ordered CsRb₂Au₃Sb₀.₅As₁.₅ (space group Pm) was studied in PET-MAD-S 1.6 (machine-learned potential), where its volume equals 32.1 Å³/atom. half-Heusler TiNiGe was studied in SevenNet-0 (machine-learned potential), where its volume equals 15.3 Å³/atom. Within DFT-PBEsol, BaYAs (space group I4/mmm) is found to have a volume of 29.8 Å³/atom. Cd2Ta2O7 (space group C2/m) was studied in DFT (r2SCAN), where its volume equals 15.6 Å³/atom. Experimentally, Cd2Ta2O7 (Fd-3m) has a volume of 12.71 Å³/atom (diffraction).